Computed values

tetragonal titanium orthosilicate (TiSiO4) (space group No. 109)
functional: MACE-MPA-0 (machine-learned potential)
remark: without LO-TO splitting
maximum zone-center phonon frequency (no LO-TO splitting): 859 1/cm

orthorhombic ordered Mo0.75W0.25S2 (space group No. 44)
functional: HSEsol
calculated energy gap: 1.3 eV

trigonal LiNiSn2 intermetallic (space group No. 164)
functional: DFT (PBE)
ρ: 6.218 g/cm^3
average nearest-neighbor distance: 2.644 Å
a-axis length: 4.142 Å
unit-cell edge length c: 5.446 Å
average of the 8 shortest interatomic distances from the Ni site: 2.644 Å

tetragonal Pd5CaSe (palladium calcium selenide) (space group No. 123)
functional: DFT (PBEsol)
atomic volume: 17 Å³ per atom

Ba2ZrTiO6 (space group Pmm2), -0.75% uniaxial strain along [001]
functional: DFT (PBEsol)
energy relative to the unstrained structure: 0.565 meV atom⁻¹
uniaxial stress (tension positive): -1.498 GPa

rhombohedral Hf3ZrCN3 (space group No. 160), uniaxial strain ε = +0.5% along [0001]
functional: DFT (PBEsol)
density of states within about 0.2 eV of the Fermi energy: 0.291 states/eV per atom

tetragonal Li2SrTa2S7 (lithium strontium tantalum sulfide) (space group No. 139), at 4 GPa
functional: AM05
calculated energy gap: 0.0 eV

rhombohedral Cd2Zn3S4Se (space group No. 160), at 1.5 GPa
functional: WC
effective mass of electrons: 0.14 m₀

trigonal W2MoReS8 (tungsten molybdenum rhenium sulfide) (space group No. 156)
functional: GFN1-xTB (tight binding)
remark: doubtful: it relaxed to a cell whose proportions differ from the given one's by over 8%
bulk modulus B0: 59 GPa

CsCl-type HgMn (space group Pm-3m)
functional: MACE-MPA-0 (machine-learned potential)
atomic volume: 18 Å³ per atom
experimental value: volume = 18.21 Å³/atom (diffraction)

orthorhombic YLuZr2O7 (yttrium lutetium zirconium oxide) (space group No. 74)
functional: DFT (PBEsol)
E_form: -3.5 eV/atom

trigonal TiMoS3Se (space group No. 156), uniaxial strain ε = -1% along [11-20]
functional: DFT-LDA
density of states within about 0.2 eV of the Fermi energy: 0.225 states/eV per atom
energy relative to the unstrained structure: 0.804 meV atom⁻¹
uniaxial stress (tension positive): -1.332 GPa